| Formula | Space group | Case | Method | Remark | Result | observed |
|---|---|---|---|---|---|---|
| RbZnAuS2 | Cmme, orthorhombic | - | vdW-DF-C09 | - | cell volume per atom 23.6 Å^3/atom | - |
| Ba3CdO4 | Cmmm, orthorhombic | - | r2SCAN+D3(BJ) | - | cell volume per atom 19.1 Å^3/atom | - |
| WRuAl | P3112, trigonal | using the WCuAl cell parameters | r2SCAN+D3(BJ)+SOC | - | N(E) within ~0.2 eV of EF 0.628 states/eV per atom | - |
| Ca5MgSSe5 | Cm | - | SevenNet-0 (machine-learned potential) | - | cell volume per atom 25.0 Å^3/atom | - |
| B2 CoFe | Pm-3m, cubic | -1% biaxial strain parallel to (111) | DFT (PBEsol) | - | net magnetic moment μ 2.24 μB/atom | unstrained Fe0.5Co0.5 (Pm-3m): saturation moment per atom 2.42 μB (magnetization) |
| Ti4AuAsC2 | P-6m2, hexagonal | - | DFT (PBEsol) | - | bulk modulus 177 GPa | - |
| TaRu2Si | P4/mmm, tetragonal | - | DFT (r2SCAN) | - | N(E) within ~0.2 eV of EF 0.607 states/eV per atom; mean Fermi velocity ⟨vF⟩ 4.772 10⁵ m/s | - |
| Rb2TeS2 | Cmc21, orthorhombic | - | DFT (r2SCAN) | - | lowest Γ-point phonon frequency excluding acoustic modes (imaginary reported as negative) 45.40 cm-1 | - |
| Al2Se5 | I4/m, tetragonal | - | DFT (PBEsol) | - | total (electronic + ionic) dielectric constant 19.7 | - |
| SrAlGaTe4 | I222, orthorhombic | - | hybrid DFT (HSE06) | - | theoretical VBM–CBM gap 1.56 eV | - |
| TiRuGe | P-62m, hexagonal | - | SOGGA | - | N(E) within ~0.2 eV of EF 0.640 states/eV per atom | - |
| rock-salt strontium oxide | Fm-3m, cubic | - | DFT (r2SCAN) | - | length of lattice vector a 5.169 Å; volumetric mass density 4.982 g/cm³; mean NN distance 2.585 Å; mean separation ⟨d⟩ between strontium and its 6 closest neighbors 2.585 Å | a = 5.16 Å (rocksalt, 298 K), density 5.05 g/cm³ (cubic) |
| AuInSb | P4/nmm, tetragonal | - | OFR2 | - | E_f -0.10 eV per atom | - |
| In2Ga2Se3S | Pm, monoclinic | - | DFT (PBEsol) | - | Γ-point frequency of the computational cell's topmost phonon branch 380.8 cm-1; mixing energy relative to InGaS2 and InGaSe2 in the P21/m structure 0.432 meV/atom | - |
| HfZr2SiO8 | I-42m, tetragonal | - | SevenNet-0 (machine-learned potential) | - | G_VRH 38.32 GPa; aggregate Young's modulus Y (VRH) 108.5 GPa; second-order elastic constant C11 292.2 GPa; second-order elastic constant C12 233.5 GPa; second-order elastic constant C13 137.1 GPa; second-order elastic constant C33 323.3 GPa | - |
| Zr2Nb2Zn | I4/mmm | - | DFT (r2SCAN) | - | N(E) within ~0.2 eV of EF 1.016 states/eV per atom; Drude plasma energy ħω_p averaged over directions 4.786 eV; ħω_p,ab 5.397 eV; bare c-axis plasma frequency ωp,c 3.234 eV; orientationally averaged ρλ figure of merit 8.644 10⁻¹⁶ Ω m²; ρ0λ within the basal plane 6.696 10⁻¹⁶ Ω m² | - |
| Nb3Ge5As | C2, monoclinic | - | optPBE-vdW | - | N(E) within ~0.2 eV of EF 0.375 states/eV per atom | - |
| BaAg2Te2 | I4/mmm, tetragonal | - | DFT (r2SCAN) | - | theoretical VBM–CBM gap 1.22 eV | - |
| HfTiLi | P4/nmm, tetragonal | - | DFT (PBEsol) | - | bulk modulus 38 GPa | - |
| ZrIrCoAl | F-43m, cubic | +2.4% biaxial strain parallel to (001) | DFT (r2SCAN) | - | net magnetic moment μ 0.25 μB/atom | - |
| Cd4ZnGa | P4/mmm, tetragonal | - | TM | - | N(E) within ~0.2 eV of EF 0.321 states/eV per atom | - |
| Na2Rh | Fm-3m, cubic | at p = 3 GPa | SCAN | doubtful | cell volume per atom 22.9 Å^3/atom | - |
| La2AuAg3 | Pmm2 | - | PET-OMat-S (machine-learned potential) | - | G_VRH 13.53 GPa; aggregate Young's modulus Y (VRH) 37.56 GPa; VRH Poisson's ratio 0.388; polycrystalline longitudinal sound velocity 2.886 km s⁻¹; vt (polycrystal) 1.236 km s⁻¹; Debye temperature ΘD from the average sound velocity 142.3 K | - |
| SnSi2 | Imma, orthorhombic | at p = 0.5 GPa | mBEEF | - | cell volume per atom 23.9 Å^3/atom | - |